First-principles data

Calculations on SrMnAsBi [I4/mmm, No. 139] with GGA-PBE yield an average volume per atom of 27 A^3/atom.
With PET-OMat-S (machine-learned potential), we obtain for GaAlN2 [P3m1] (-0.75% uniaxial strain along [0001]) an average volume per atom of 11 A^3/atom.
Calculations on Ni2SiAs [Pmn21, No. 31] with MACE-MPA-0 (machine-learned potential) yield an average volume per atom of 13 A^3/atom.
With GGA-PBE, we obtain for NiFe3P4 [Cm, No. 8] an average volume per atom of 11 A^3/atom.
Calculations on Nb4C3Si MAX phase (-3% uniaxial strain along [0001]) with SevenNet-0 (machine-learned potential) yield an average volume per atom of 13 A^3/atom.
With MEAM (force field), we obtain for CaMg [R-3m] (R-3m order) an average volume per atom of 32 A^3/atom.
With GGA-PBE, we obtain for NbGaSr2O6 [P4/mmm, No. 123] an average volume per atom of 13 A^3/atom.
With GGA-PBEsol, we obtain for Ge3HfO8 [Immm] (+1.5% uniaxial strain along [010]) an average volume per atom of 10 A^3/atom.
Calculations on HfAl2CaO6 [Pmma, No. 51] (Pmma order with 33% unlike pairs) with GGA-PBEsol yield an average volume per atom of 10 A^3/atom.
Calculations on ZrAl2BaO6 [I-42m, No. 121] with MACE-MPA-0+D3(BJ) (machine-learned potential) yield an average volume per atom of 11 A^3/atom.
Calculations on AuPdMgLi [F-43m, No. 216] with r²SCAN yield an average volume per atom of 16 A^3/atom.
Calculations on Pb6S3Se2Te [P4/mmm, No. 123] with PET-MAD-S 1.6 (machine-learned potential) yield an average volume per atom of 29 A^3/atom.
Calculations on WGeSi2O8 [P3, No. 143] with r²SCAN yield an average volume per atom of 18 A^3/atom.
With EAM (force field), we obtain for PtAgCuAl [Pmmm] (at 3 GPa) (remark: doubtful: it relaxed to a cell whose proportions differ from the given one's by over 8%) an average volume per atom of 14 A^3/atom.
With PET-MAD-S 1.6 (machine-learned potential), we obtain for Ni6SbTe2 [I4mm, No. 107] (+1% biaxial strain in the (110) plane) an average volume per atom of 15 A^3/atom.
With PET-OMAD-S (machine-learned potential), we obtain for SnC [R-3m] an average volume per atom of 16 A^3/atom.
When BN (F-43m) is measured, the volume is 5.91 Å³/atom (diffraction). Calculations on BN [Fmm2] with r²SCAN+rVV10 yield an average volume per atom of 9 A^3/atom.
With r²SCAN, we obtain for TaNbP2 [Imm2] an average volume per atom of 16 A^3/atom.
Calculations on ordered Nb0.25Ta0.75Si [Pmmm, No. 47] with PET-OMat-S (machine-learned potential) yield an average volume per atom of 16 A^3/atom.
Calculations on Ga5InP5As [P3m1, No. 156] (+2% uniaxial strain along [0001]) with GGA-PBE yield an average volume per atom of 23 A^3/atom.
With GGA-PBEsol, we obtain for GeSiO4 [P21] (-0.5% biaxial strain in the (001) plane) an average volume per atom of 15 A^3/atom.
With rev-vdW-DF2, we obtain for MoTaS4 [P-6m2, No. 187] an average volume per atom of 19 A^3/atom.
With GGA-PBE, we obtain for ZrHfCo4Si4 [C2/m, No. 12] (-0.75% uniaxial strain along [001]) an average volume per atom of 13 A^3/atom.
With r²SCAN+D3(BJ), we obtain for GaSb [I-4m2] an average volume per atom of 23 A^3/atom.